Ag2ZnGeS4 (I-42m, no. 121) by HSE06 => calculated smallest direct gap 1.753 eV; vs expt.: band gap = 2.5 eV (tetragonal)
Ag2SnSe2Te (Cmc21, no. 36), P = 0.5 GPa by HSE06 => calculated smallest direct gap 0.690 eV
SrSbO3 (C2/m, no. 12) by HSE06 => calculated smallest direct gap 2.838 eV
SrZn2PbTe4 (P2/m) by HSE12s (remark: doubtful: the gap is so narrow that the bands may be crossed or inverted) => calculated smallest direct gap 0.892 eV
C2HgN2S2 (C2/m) by rev-vdW-DF2 => calculated smallest direct gap 2.192 eV
ordered Mg0.75Zn0.25O (Pmmm, no. 47), +1% (100) biaxial strain by HSE06@PBE => calculated smallest direct gap 5.238 eV
Cu2CdHfSe4 (I-42m), -1% uniaxial strain along [001] by optB88-vdW => calculated smallest direct gap 0.991 eV
vacancy-ordered double perovskite Rb2SeBr6 (Fm-3m), at 8 GPa by PBEsol+D3 => calculated smallest direct gap 1.624 eV
Mg2ZnBN3 (P63/mmc), -0.75% biaxial strain in the (0001) plane by DD-PBE0 => calculated smallest direct gap 2.457 eV
copper tin molybdenum sulfide (Cu6SnMoS8) (F-43m, no. 216), P = 4 GPa by LC-ωPBE => calculated smallest direct gap 6.722 eV
C8H6N2S6 (P21/c, no. 14), P = 2 GPa by mTASK => calculated smallest direct gap 1.034 eV
yttrium gallium oxide (Y3GaO6) (Cmc21, no. 36), +2.4% [100] uniaxial strain by HSE06 => calculated smallest direct gap 5.406 eV, energy relative to the unstrained cell 5.608 meV/atom, uniaxial stress, positive in tension 5.453 GPa; vs expt.: unstrained Y3GaO6 (Cmc21): band gap = 5.49 eV (powder, UV-visible absorption)
magnesium cadmium zinc oxide (Mg2CdZnO4) (Pm, no. 6), -0.8% [100] uniaxial strain by PBEsol+D3 => calculated smallest direct gap 1.436 eV
potassium ytterbium selenide (KYbSe2) (P63/mmc, no. 194) by PBE0 (remark: 4f levels left out) => calculated smallest direct gap 4.415 eV
C26H12F2N2O4 (P21/c, no. 14), P = 1 GPa by HISS => calculated smallest direct gap 2.613 eV
C16H10ZnN4O2 (P-1, no. 2), +2.4% strain along [100], no Poisson relaxation by HSE06+D3 => calculated smallest direct gap 3.547 eV, energy relative to the unstrained cell -0.094 meV/atom, uniaxial stress, positive in tension 0.284 GPa
Se (C2221, no. 20), -3% strain along [010], no Poisson relaxation by LDA (remark: doubtful: it relaxed to a cell whose proportions differ from the given one's by over 8%) => calculated smallest direct gap 0.763 eV; vs expt.: unstrained Se (P3221): smallest direct gap = 1.95 eV (at an unstated temperature)
C7H3F2N (P21/m, no. 11) by HSE06+D3(BJ) => calculated smallest direct gap 4.503 eV
lutetium zirconium sulfide (Lu2Zr2S7) (Fd-3m, no. 227) by CAM-B3LYP => calculated smallest direct gap 4.065 eV
AgCdPS4 (I-4, no. 82), in the unit cell of NaCdPS4 by WC => calculated smallest direct gap 1.922 eV
Ba3ZnTaNbO9 (P3m1, no. 156) by PBEsol => calculated smallest direct gap 3.322 eV
C6Br8O4 (P-1), at 3 GPa by rVV10 => calculated smallest direct gap 1.520 eV
corundum-type Mg4Ta2O9, P-3c1 ordering, 67% unlike pairs by r2SCAN => calculated smallest direct gap 4.512 eV
CaGeO3 wollastonite (P-1), +0.8% biaxial strain in the (001) plane by LDA => calculated smallest direct gap 3.540 eV
VS2H (R3m, no. 160), in the unit cell of TaS2H by rVV10 => calculated smallest direct gap 1.025 eV
Mg-Nb-Ru-Al compound MgNbRuAl (F-43m, no. 216) by HSE06 => calculated smallest direct gap 1.683 eV
HfSnO4 (Pmn21), +1% uniaxial strain along [001] by LDA => calculated smallest direct gap 2.103 eV
Sc2In2P3F3 (C2, no. 5) by evGW0@r2SCAN => calculated smallest direct gap 1.667 eV
CH4N2Se (P21/c, no. 14), in the unit cell of CH4N2S by mTASK => calculated smallest direct gap 5.524 eV
C6H6F8O6 (C2/c, no. 15), P = 2 GPa by rVV10 => calculated smallest direct gap 4.730 eV
magnesium chromium oxide (Mg3CrO6) (R3, no. 146) by TASK => calculated smallest direct gap 1.222 eV
HfPtS3Te (P3m1, no. 156), +1.5% [0001] uniaxial strain by HSE12s => calculated smallest direct gap 1.626 eV, median energy of the optical transitions 3.686 eV